Computed values

formula; space group; case; functional; V/N [Å³/atom]; measured
BiInSb2Te6; Imm2; -; HSE06; 32; -
CoBiTe; Pmn21; -; r2SCAN+rVV10; 22; -
BaAl3Si; I4mm; -; SCAN; 22; -
MgAg2Te2; P-3m1; -; PET-OMAD-S (machine-learned potential); 24; -
Zr2SSe2Te; Cm; -; r2SCAN+D3(BJ)-ATM; 27; -
In3Al2P3As2; R3m; at 1.5 GPa; PBEsol; 24; -
full-Heusler LiIrGa2; -; -; PBEsol; 14; volume 13.53 Å³/atom (diffraction)
Mo3RuCN; C2; -; PET-OMat-S (machine-learned potential); 12; -